Q: What does DFT (r2SCAN) give for the (0001) Mg₂Cu₃Be surface [P6₃/mmc, hexagonal] (slab: large)?
A: The adsorption energy E_ads of Cl at the r2SCAN level is -1.95 eV, the E_ads of OH (r2SCAN) is -1.89 eV and the r2SCAN adsorption energy of Cl relative to that of OH is -0.07 eV.

Q: What does r²SCANh give for YTaN₂ [P6₃/mmc, hexagonal]?
A: The ΔHf is -1.7 eV atom⁻¹.

Task: estimate the HSE06 with spin-orbit coupling result for Mg3AsP [P3m1].
Answer: calculated band gap 1.7 eV

Q: What does r²SCAN+rVV10 give for Zn2InAsSe2 [Imm2]?
A: The cell volume per atom is 24 Å³ per atom.

Q: What does r²SCAN+rVV10 give for calcium zirconium sulfide (CaZrS₃) [C2/m, monoclinic]?
A: The total magnetic moment per atom is 0.0 Bohr magnetons per atom.

Task: estimate the DFT (r2SCAN) result for MnRhTe₄ [P2₁/c, monoclinic] (remark: the magnetic order is undecided).
Answer: maximum on-site magnetic moment 4.11 Bohr magnetons, μ0M 0.00 T, spin polarization ratio at the Fermi energy (absolute value) 0.00 % and ferromagnetic stabilization energy relative to the lowest competing magnetic order -4 meV per magnetic atom

Q: What does r²SCAN+rVV10 give for ZnNiP2S6 [Cc]?
A: The exfoliation energy (E_exf) is 17.4 meV Å⁻².

Task: estimate the DFT (r2SCAN) result for a (101) slab of TlZnO(AsO₄) [Pnnm, orthorhombic].
Answer: E_vac − E_VBM 7.3 eV

Q: What does r²SCAN+rVV10 give for the (110) ZrTaOs₂ surface [Fm3̄m, cubic]?
A: The WF is 4.5 eV.

Q: What does DFT (r2SCAN) give for Ba12Cu10Zr11O39 [P-42m]?
A: The total magnetic moment per atom is 0.0 Bohr magnetons per atom.

Q: What does DFT-PBEsol give for Ca₂IrTaO₆ [P2₁/c, monoclinic]?
A: The total magnetic moment per atom is 0.0 Bohr magnetons per atom.

Task: estimate the DFT (r2SCAN) result for dimanganese arsenide (Mn₂As) [Pm, monoclinic].
Answer: ΔHf -0.3 eV atom⁻¹

Task: estimate the r²SCAN+rVV10 result for aluminium antimonide (AlSb) [Pnnm, orthorhombic].
Answer: cell volume per atom 30 Å³ per atom
When AlSb (F-43m) is measured, the volume is 28.86 Å³/atom (diffraction).

Task: estimate the r²SCAN+rVV10 result for BaBi₂Ru₈O₂₄ [R3̄, rhombohedral].
Answer: ΔHf -1.3 eV atom⁻¹

Q: What does r²SCAN+rVV10 give for MgInAsTe [Pca2₁, orthorhombic]?
A: The theoretical density is 4.64 g cm⁻³, the signed distance to the hull of all other phases (positive above) is 39 meV atom⁻¹ and the E_coh is 3.16 eV atom⁻¹.

Task: estimate the r²SCAN+rVV10 result for ScInSe₃ [Cmc2₁, orthorhombic].
Answer: calculated band gap 1.5 eV

Q: What does DFT (r2SCAN) give for Cu₂AuAl [I4/mmm, tetragonal] (NM calculation)?
A: The cell volume per atom is 14 Å³ per atom.

Q: What does DFT (r2SCAN) give for CoIr₂Te₃I₃ [P4₂/mmc, tetragonal]?
A: The bulk modulus B is 39 GPa.

Q: What does r²SCAN+rVV10 give for CuV₃O₈ [P1̄, triclinic]?
A: The maximum on-site magnetic moment is 0.70 Bohr magnetons, the μ0M is 0.00 T and the ferromagnetic stabilization energy relative to the lowest competing magnetic order is -27 meV per magnetic atom.

Task: estimate the DFT (r2SCAN) result for Mn2FeN3 [C2/c].
Answer: theoretical density 5.43 g cm⁻³ and E_coh 4.67 eV atom⁻¹

Q: What does DFT (r2SCAN) give for Ga₂Hf₅N₃ [R3̄m, rhombohedral]?
A: The ΔHf is -1.3 eV atom⁻¹.

Task: estimate the DFT (r2SCAN) result for aluminum orthotantalate (AlTaO₄) [I4̄m2, tetragonal].
Answer: total magnetic moment per atom 0.0 Bohr magnetons per atom

Task: estimate the derived from HSE06, and from the study of doping limits (r²SCAN, against HSE06's band edges) result for Y₃CuSnS₇ [P6₃, hexagonal].
Answer: energy difference between the n-type and p-type doping limits 1.29 eV

Task: estimate the HSE06 with spin-orbit coupling result for Cu3AuI4 [P-43m].
Answer: calculated band gap 1.8 eV

Task: estimate the DFT (r2SCAN) result for LiPrCo₂₆Ni₁₄Al₄B₁₂ [R3m, rhombohedral] (remark: 4f moments left out).
Answer: total magnetic moment per atom 0.7 Bohr magnetons per atom

Q: What does r²SCAN+rVV10 give for KZr₂Se₄ [Pnma, orthorhombic]?
A: The calculated band gap is 0.0 eV.

Task: estimate the hybrid DFT (HSE06) result for Cs₆Tl₂YTe₄F₂₃ [P2/m, monoclinic].
Answer: calculated direct gap Eg^dir 3.14 eV

Q: What does hybrid DFT (HSE06) give for ZrAl₄C₄ [P3̄m1, trigonal]?
A: The calculated direct gap Eg^dir is 1.14 eV and the calculated band-gap energy (incl. SOC) is 0.27 eV.

Task: estimate the DFT (r2SCAN) result for Sr5Rh16O32 [Cm].
Answer: cell volume per atom 14 Å³ per atom

Q: What does DFT (r2SCAN) give for ZrRe₂ [R3̄m, rhombohedral]?
A: The G is 58 GPa and the Young's modulus E is 163 GPa.

Q: What does DFT (r2SCAN) give for Sr3WO6 [Cc]?
A: The total magnetic moment per atom is 0.0 Bohr magnetons per atom.

Q: What does hybrid DFT (HSE06) give for Sc2V2O7 [Fd-3m]?
A: The maximum on-site magnetic moment is 0.80 Bohr magnetons, the μ0M is 0.21 T and the ferromagnetic stabilization energy relative to the lowest competing magnetic order is 4 meV per magnetic atom.